DFT results

crystal; symmetry; system; observed; functional; remark; result
magnesium tin nitride (MgSnN2); #187; (11-20) slab, film thickness 3.7 Å; -; PBE; -; electron affinity 4.45 eV
NiAu; #12; -; -; vdW-DF-C09; -; net moment 0.18 μB/atom
L10 CuNi; -; -; -; LAK; doubtful; density of states within about 0.4 eV of the Fermi level 1.077 states/eV per atom
InGa2AlO6; #8; -; -; PBE; doubtful: it includes the strain energy of another functional's geometry; energy of formation -2.11 eV/atom
Sn2SSe3; #8; -; -; PBEsol+D3; doubtful: it includes the strain energy of another functional's geometry; energy of formation -0.43 eV/atom
BNbO4; #141; neutral O-site vacancy, cell size N_atoms = 36; -; HSE06@PBE; -; "calculated widest gap near the Fermi level 2.984 eV; calculated gap between filled and empty levels 1.021 eV"
NbW3Se8; Pmm2; -; -; LAK; -; density of states within about 0.4 eV of the Fermi level 0.231 states/eV per atom
SiSSe; #156; Al atom occupying a Si lattice site, 1 out of 9; -; PBE+D3(BJ); doubtful: the moment doesn't fit the electron count, so bands are partly filled on this k-mesh; "net spin moment of the cell 0.768 μB; largest spin moment on one atom 0.078 μB"
TaNb2C3; #139; (001) slab, film thickness 20.0 Å; -; LDA; doubtful: it includes the strain energy of another functional's geometry; surface energy 1.81 J/m2
alpha-PbO2-type germanium dioxide; #60; (100) slab, film thickness 4.4 Å; -; revPBE; -; ionization energy 7.89 eV
Cs3TlPb4Br12; #6; -; -; revPBE; doubtful: it includes the strain energy of another functional's geometry; energy of formation -1.24 eV/atom
Ti4Nb2C3N3; #6; -; -; r2SCAN+SOC; -; density of states within about 0.4 eV of the Fermi level 0.315 states/eV per atom
Ge2PbC3; #156; neutral Ge-site vacancy (site 1 of 2), 24-atom supercell, referenced to the pure elements; -; TPSS; doubtful: it includes the strain energy of another functional's geometry; defect formation energy -0.01 eV
CoCu3Al2; #166; -; -; PET-OMat-S (machine-learned potential); -; "elastic constant C11 105.3 GPa; elastic constant C12 104.2 GPa; elastic constant C13 91.97 GPa; elastic constant C33 114.1 GPa; elastic constant C44 19.40 GPa"
FeCoB2; -; slab model of the (010) surface, approximately 8 Å thick, indexed in the ordered unit cell, with Ni on the outermost Fe sites; -; LDA; -; "density of states within about 0.2 eV of the Fermi level 0.694 states/eV per atom; spin polarisation near the Fermi level -12.11 %; largest spin moment on one atom 0.837 μB"
Sc2InAl2N5; #12; -; -; SevenNet-l3i5 (machine-learned potential); without LO-TO splitting; top optical phonon 697 cm-1
MoTe2; P21/m; sheet, 2 layers; -; PBE+D3(BJ); -; cleavage energy 0.62 J/m2
Co2HfSi2; I4/mmm; -; -; PBE; -; volume 13.5 Å³/atom
laurionite-type HPbOBr; -; neutral Pb-site vacancy, 32-atom supercell, referenced to the pure elements; -; TPSS; doubtful: it includes the strain energy of another functional's geometry; defect formation energy 4.60 eV
Al4PAsSb2; #160; (11-20) slab, film thickness 4.2 Å; -; PBE; -; ionization energy 5.43 eV
CaZn2Sb2; P-3m1; -; -; LDA; -; density of states within about 0.2 eV of the Fermi level 0.055 states/eV per atom
MoSiC2; #186; -; -; rev-vdW-DF2; -; density of states within about 0.2 eV of the Fermi level 0.348 states/eV per atom
wurtzite gallium arsenide; #186; -; GaAs (F-43m): volume 22.59 Å³/atom (diffraction); PBEsol; -; volume 22.7 Å³/atom
ZnAl6SiN8; #6; neutral N-site vacancy (site 6 of 6), cell size N_atoms = 32; -; r²SCAN; -; "net spin moment of the cell 1 μB; largest spin moment on one atom 0.083 μB"